| Formula | Space group | Case | Method | Remark | Result | experiment |
|---|---|---|---|---|---|---|
| Zr5CN4 | C2/m | -0.8% biaxial strain in the (100) plane | PET-OMat-S (machine-learned potential) | - | elastic strain energy 2.154 meV atom⁻¹; mean biaxial stress (tension positive) -3.583 GPa | - |
| FeNiSn₂ | #191 | at 12 GPa | DFT (PBEsol) | - | net spin moment 0.37 μB/atom | - |
| Ru₄RhCo₃ | #25 | (001)-plane biaxial strain: +2%, cell clamped out of plane | DFT (PBEsol) | - | avg. NN distance rNN 2.576 angstrom; min. Co–1NN distance 2.550 angstrom; distance from Co to its farthest first-shell neighbor 2.688 angstrom | - |
| ZnTlGaO₄ | #160 | (101̄0)-plane biaxial strain: +2.25%, cell clamped out of plane | DFT (PBEsol) | - | avg. NN distance rNN 2.030 angstrom; min. Ga–1NN distance 1.967 angstrom; distance from Ga to its farthest first-shell neighbor 1.989 angstrom | - |
| low quartz (silica) | - | - | DFT (PBEsol) | without LO-TO splitting | highest phonon wavenumber at q = 0 (without LO–TO splitting) 1140 cm^-1 | highest zone-centre phonon = 1157 cm⁻¹ (1.5 K, infrared reflectivity fit) |
| HfTa3 | Cmmm | -1.5% uniaxial strain along [001] | DFT (PBEsol) | - | length of lattice vector a 3.330 angstrom; unit-cell parameter b 4.739 angstrom; unit-cell edge length c 9.323 angstrom; volumetric mass density 16.28 g/cm3; avg. NN distance rNN 2.812 angstrom; min. Ta–1NN distance 2.784 angstrom | - |
| NbPtSe2Te2 | Pm | on the lattice of VPtSe2Te2 | PBE+D3(BJ) | - | avg. NN distance rNN 2.628 angstrom; avg. NN distance at the Nb site (6 neighbors) 2.695 angstrom | - |
| Sn4S3Se5 | Cm | -2% biaxial strain in the (100) plane | DFT-LDA | - | volume 23.2 A^3/atom | - |
| InGa₅P₅As | #156 | -1% uniaxial strain parallel to [0001] | revPBE | - | volume 22.8 A^3/atom | - |
| magnesium germanium nitride | #156 | - | HSE06 hybrid DFT | - | calculated Eg^dir 1.444 eV | MgGeN2 (Pna21): band gap = 4.28 eV (film, optical transmittance) |
| RbCd₄As₃ | #166 | ε_biax = +1% in the (0001) plane | DFT-LDA | doubtful | average DOS within approximately ±0.2 eV of the Fermi level 0.042 states/eV per atom | - |
| GaAlNSb | #156 | - | WC | - | average DOS within approximately ±0.2 eV of the Fermi level 0.232 states/eV per atom; Fermi-surface average of vF 8.892 10⁵ m/s | - |
| Mg2AgCd | Fm-3m | at 2 GPa | WC | - | volume 18.4 A^3/atom | - |
| Li₄InVO₆ | #8 | ε_biax = +1% in the (001) plane | DFT (PBE) | - | elastic strain energy 0.629 meV atom⁻¹; mean biaxial stress (tension positive) 0.806 GPa | - |
| ScAlN2 | R-3m | - | DFT (PBE) | - | volume 10.0 A^3/atom | - |
| Zn₃InGaO₆ | #160 | ε_biax = +3.6% in the (0001) plane | DFT (PBEsol) | - | relative change in the (0001) interplanar spacing -3.257 % | - |
| TiSiTaC₃ | #20 | - | PW91 | - | average DOS within approximately ±0.4 eV of the Fermi level 0.401 states/eV per atom | - |
| SnZr₂WS₈ | #156 | - | optB88-vdW | - | volume 21.6 A^3/atom | - |
| HfZrNbN₃ | #107 | ε_biax = +1.6% in the (001) plane | vdW-DF-cx | - | average DOS within approximately ±0.2 eV of the Fermi level 0.370 states/eV per atom | - |
| TiCoAl2 | Fm-3m | - | PET-OMat-S (machine-learned potential) | - | formation enthalpy -0.29 eV atom⁻¹ | - |
| ScGe₂SbSe₅ | - | nanosheet, isotropic in-plane strain of +1.5% | PET-OMat-S (machine-learned potential) | - | elastic strain energy 2.925 meV atom⁻¹; average in-plane stress σ2D (+ tensile, − compressive) 1.994 N/m | - |
| zirconium diiodide | - | nanosheet | DFT (PBEsol) | - | ionisation energy 4.12 eV | - |
| Ti₄MgZnS₈ | #216 | - | DFT (PBEsol) | - | volume 18.4 A^3/atom | - |
| PdPtSe4O10 | P-1 | - | rVV10 | - | volume 14.8 A^3/atom | - |
| HfMoV₂O₈ | #3 | - | RPBE | - | formation enthalpy -2.33 eV atom⁻¹ | - |
| YAl3O6 | R3 | - | SevenNet-l3i5+D3(BJ) (machine-learned potential) | - | G_Hill 99.79 GPa; VRH Young's modulus 254.6 GPa; stiffness matrix element C11 361.7 GPa; stiffness matrix element C12 155.2 GPa; stiffness matrix element C13 99.40 GPa; stiffness matrix element C33 293.5 GPa | - |
| SmFeCo₃B | #191 | - | DFT (PBE) | - | length of lattice vector a 5.098 angstrom; unit-cell edge length c 6.798 angstrom | - |
| WMoSe4 | P-6m2 | +1% biaxial strain in the (0001) plane | r2SCAN meta-GGA | - | calculated Eg^dir 1.262 eV | unstrained WMoSe4 (alloy, P63/mmc): smallest direct gap = 1.56 eV (optical absorption at room temperature) |
| strontium gallium tantalate | #87 | - | HSE06@PBE | - | calculated Eg^dir 5.922 eV | - |
| β-molybdenum disilicide | - | +2.4% uniaxial strain parallel to [11̄00] | DFT (PBEsol) | - | volume 13.4 A^3/atom | unstrained MoSi2 (I4/mmm): volume = 13.42 Å³/atom (diffraction) |
| Al4Te2SeS | P3m1 | - | PBE+D3(BJ) | - | volumetric mass density 3.701 g/cm3; avg. NN distance rNN 2.517 angstrom; length of lattice vector a 3.857 angstrom; unit-cell edge length c 16.52 angstrom; avg. NN distance at the Al site (4 neighbors) 2.541 angstrom | - |
| alpha-SnO | P4/nmm | -2.25% biaxial strain in the (001) plane | LDA (VWN) | - | average DOS within approximately ±0.2 eV of the Fermi level 0.059 states/eV per atom | - |